spinel cadmium ferrite was studied in BLYP, where its volume equals 12.5 Å³ per atom.
tetragonal scheelite BVO was studied in MS2, where its volume equals 12.6 Å³ per atom. In experiments on BiVO4 (Pbcn), the volume is 13.51 Å³/atom (diffraction).
zinc selenide (ZnSe) was studied in DFT (LDA), where its volume equals 21.6 Å³ per atom. In experiments on it, the volume is 22.55 Å³/atom (diffraction).
Within r²SCAN0, FeTe2O5Br (P21/c) is found to have a volume of 16.9 Å³ per atom. Experimentally, it has a volume of 16.67 Å³/atom (291 K, diffraction).